Calculated properties

AM05 run on Bi₂Ti₃VZr₃ (P6̄2m, hexagonal), lattice fixed to that of Hf₃Zr₃VBi₂ finished: computed bandgap = 0.00 eV
LDA+SOC run on HgMnTe₂ (P3m1, trigonal) (remark: not the ground state) finished: total magnetic moment per atom = 1.22 μB per atom
DFT-HSE06 run on CdClSbTe₂ (C2/m, monoclinic) finished: compression modulus = 20 GPa
DFT (LDA) run on Mo₂S₆Ti (Cm, monoclinic), +2% (100) biaxial strain, out-of-plane dimension fixed finished: DOS within ~0.2 eV of EF = 0.412 states/eV per atom
GW (G0W0 from r2SCAN) run on C₂H₁₀N₂OSe₃W (P2₁/c, monoclinic), lattice fixed to that of C₂H₁₀N₂OS₃W finished: computed bandgap = 3.64 eV
DFT-PBEsol run on Ag2Li2TiS4 (Aem2) finished: hole effective mass mh* harmonically averaged over directions = 0.973 m_0, energy relative to the ordered I4̄2m structure = -27.09 meV per atom
SevenNet-0 (machine-learned potential) run on Y2S3 (P-3m1) finished: second-order elastic constant C44 = 41.43 GPa, isotropic Poisson ratio (VRH) = 0.376, polycrystalline P-wave velocity = 4.837 km/s, speed of sound (shear waves, polycrystal) = 2.154 km/s, Debye temperature from elastic constants = 252.6 K
DFT-r2SCAN run on TaNb3As4 (Cm) finished: average As-site bond length (6 nearest neighbors) = 2.625 angstrom
DFT-PBEsol run on FeCoPdNi (P2/m), -0.5% biaxial strain in the (001) plane finished: longest center-to-vertex distance in the Ni coordination polyhedron = 2.598 angstrom, perpendicular strain ε⊥ along the (001) normal = 0.291 %
vdW-DF2 run on Mn2IrCo2CuAl2 (I222) finished: total magnetic moment per atom = 0.98 μB per atom
DFT-HSE06 run on Al₂O₆SnZn (R3, rhombohedral), R3 ordered phase, 46% dissimilar pairs finished: average volume per atom = 9.9 Å3/atom
DFT-r2SCAN run on RhCu3Al3 (R3m) finished: DOS within ~0.2 eV of EF = 0.375 states/eV per atom
DFT-PBEsol run on RhBiSe (P213), at 1.5 GPa finished: computed bandgap = 0.26 eV
PET-MAD-S 1.6 (machine-learned potential) run on Au₄Mg₃Zr₂ (P3̄m1, trigonal) finished: formation energy from the elements = -0.51 eV/atom
PET-OMat-S (machine-learned potential) run on Zn2VSe4 (I-4), -1.2% biaxial strain in the (001) plane finished: strain energy Es = 1.060 meV per atom, average in-plane stress (tensile positive) = -0.579 GPa
DFT-r2SCAN run on Fe₂Mg₄Rh₈TiZr (I4/mmm, tetragonal) finished: total magnetic moment per atom = 0.54 μB per atom
DFT (LDA) run on gamma-MoC (P-6m2), -1% uniaxial strain along [1-100] finished: average volume per atom = 9.9 Å3/atom
EAM (force field) run on AlTaTi (P6₃/mmc, hexagonal) finished: Hill shear modulus = 26.52 GPa, Hill-averaged Young's modulus = 73.80 GPa, second-order elastic constant C11 = 157.9 GPa, second-order elastic constant C12 = 94.28 GPa, second-order elastic constant C13 = 70.58 GPa, second-order elastic constant C33 = 236.7 GPa
DFT-r2SCAN run on chalcopyrite AgAlSe2 (I-42d), +1% biaxial strain in the (001) plane, other dimensions held finished: strain energy Es = 1.888 meV per atom, average in-plane stress (tensile positive) = 1.239 GPa
LC-ωPBE run on BiCs₂I₆In (R3, rhombohedral) finished: computed bandgap = 6.40 eV
DFT-r2SCAN run on In₃N₇Sc₄ (I4/mmm, tetragonal), pressurized to 6 GPa finished: average volume per atom = 11.7 Å3/atom
DFT-PBEsol run on CuTaW₂ (Fm3̄m, cubic) finished: average volume per atom = 15.3 Å3/atom
DFT-HSE06 run on Br₂IIn (P6₃/mmc, hexagonal) finished: mass per unit volume = 3.321 g/cc, mean NN distance = 2.869 angstrom, average In-site bond length (6 nearest neighbors) = 3.380 angstrom
LC-ωPBE run on GeMgO₃ (P2₁/m, monoclinic) finished: computed bandgap = 10.93 eV; vs experiment: GeMgO3 (Pbca): optical gap = 5.68 eV (polycrystal, 295 K, diffuse reflectance)